| Compound | Symmetry | Case | Method | Result | measured |
|---|---|---|---|---|---|
| BaSrTi2O6 | P4/mmm, tetragonal | - | PBE | cell volume per atom 12.6 A^3/atom | - |
| Mo2S3Te | P-6m2 | -2% biaxial strain in the (0001) plane | PBE+D3(BJ) | strain-induced change in total energy 10.99 meV atom⁻¹; mean in-plane stress σ_∥ (positive = tensile) -4.907 GPa | - |
| W5MoN6 | Pmm2, orthorhombic | applied [010]–[001] shear of +0.75% | PBE | calculated energy band gap 0.00 eV | - |
| AlVRe2 | F-43m, cubic | - | LDA | DOS at E_F 0.955 states/eV per atom; average v_F 3.702 10⁵ m/s | - |
| GaAlPSb | Pmm2, orthorhombic | (010) biaxial strain, ε = +2% | PET-OMat-S+D3(BJ) (machine-learned potential) | cell volume per atom 25.0 A^3/atom | - |
| CaCl2 | Fm-3m | +2.25% shear strain between [110] and [001] | SCAN | calculated minimum direct energy gap 5.367 eV | unstrained CaCl2 (Pnnm): band gap = 10.5 eV (single crystal, XPS and quantum yield) |
| ordered CdS0.6Se0.4 | R3m, rhombohedral | - | LDA | E_f -0.61 eV per atom | - |
| TiVC2 | R-3m | - | PBE | cell volume per atom 9.5 A^3/atom | - |
| BaTiO3 | Amm2 | - | SevenNet-l3i5 (machine-learned potential) | cell volume per atom 13.6 A^3/atom | volume = 12.87 Å³/atom (diffraction) |
| BaCuGaH6 | F-43m, cubic | - | PBEsol | cell volume per atom 11.3 A^3/atom | - |
| InAgTi2O6 | I-42m, tetragonal | - | PBE | hole effective mass m_h* harmonically averaged over directions 2.209 m₀ | - |
| SiWO5 | I4mm, tetragonal | - | PBEsol | lattice constant a 4.923 Å; c-axis lattice parameter 8.559 Å; theoretical density 4.674 g/cm^3; mean nearest-neighbour distance 1.718 Å | - |